First-principles data

According to LDA, chalcopyrite-type NaPN2 (remark: doubtful: it includes the strain energy of another functional's geometry) has a formation energy of -0.97 eV/atom.
According to PBEsol, La3Sc (Imm2, #44) has a formation energy of 0.07 eV/atom.
According to PET-OMat-S (machine-learned potential), Ti3Co3GeSi2 (P-62m, #189) has a formation energy of -0.71 eV/atom.
According to SevenNet-l3i5 (machine-learned potential), cinnabar-type CdTe (P3221) has a formation energy of -0.37 eV/atom. In the lab, CdTe (F-43m) shows a formation enthalpy of -92.5 kJ/mol (single crystal, 298 K).
According to SCAN, KNaPd4O6 (R3m, #160) (remark: doubtful: it includes the strain energy of another functional's geometry) has a formation energy of -0.98 eV/atom.
According to PBEsol, SiGe5N8 (Pm, #6) has a formation energy of -0.32 eV/atom.
At the PBE+D3 level, SiGeO4 (C222_1, #20) (remark: doubtful: it includes the strain energy of another functional's geometry) shows a formation energy of -2.22 eV/atom.
According to optB88-vdW, PbB2C2 (I4/mcm, #140) has a formation energy of 0.28 eV/atom.
According to PBE, NaTaO3 (R-3) has a formation energy of -2.64 eV/atom. As measured, NaTaO3 (orthorhombic perovskite, Pnma) has a formation enthalpy of -1378 kJ/mol (powder, 298 K, oxide melt solution calorimetry with thermochemical cycle).
According to r²SCAN, B2 CoAl (Pm-3m, #221) (remark: doubtful: it includes the strain energy of another functional's geometry) has a formation energy of -0.54 eV/atom. As measured, it has a formation enthalpy of -26.4 kcal/mol (298 K).
At the MACE-MPA-0 (machine-learned potential) level, HfSnGeSiO8 (Pmmm, #47) shows a formation energy of -2.35 eV/atom.
According to SevenNet-l3i5 (machine-learned potential), NaAgBi2O6 (R3, #146) has a formation energy of -0.88 eV/atom.
According to PBEsol, CdS (P6_3mc, #186) (remark: doubtful: it includes the strain energy of another functional's geometry) has a formation energy of -0.61 eV/atom. In the lab, CdS (hexagonal, P63mc) shows a formation enthalpy of -161.9 kJ/mol.
According to PBEsol, HfTa4C5 (C2/m) has a formation energy of -0.77 eV/atom.
At the PBE level, Co3RuSi8 (Pm-3m, #221) shows a formation energy of -0.40 eV/atom.
At the r²SCAN+D3(BJ) level, a sheet of Sn3ZnO4 (Pmm2) (1 layer) (remark: doubtful: it includes the strain energy of another functional's geometry) shows a formation energy of -1.30 eV/atom.